First-principles data

Q: What does HSE06@PBE give for HfZr₃Se₈ (hafnium zirconium selenide) (P-42m)?
A: The calculated minimum direct band gap is 1.521 eV.

In experiments on unstrained Ga0.25Al0.75As (alloy, F-43m), the smallest direct gap is 2.42 eV (300 K, Schottky barrier photoresponse).
Q: What does PBEsol give for Al₃GaAs₄ (aluminum gallium arsenide) (P-43m) (-2.25% biaxial strain in the (111) plane, other dimensions held)?
A: The calculated minimum direct band gap is 1.130 eV.

Experiment gives MgZn2O3 (alloy, P63mc) a band gap of 3.99 eV (film, optical transmission).
Q: What does HSE06@PBE give for MgZn₂O₃ (magnesium zinc oxide) (Imm2) (+2.4% uniaxial strain along [001])?
A: The calculated minimum direct band gap is 3.221 eV.

Q: What does HSE06 give for an isolated sheet of SnS₂ (tin sulfide)?
A: The calculated minimum direct band gap is 2.758 eV.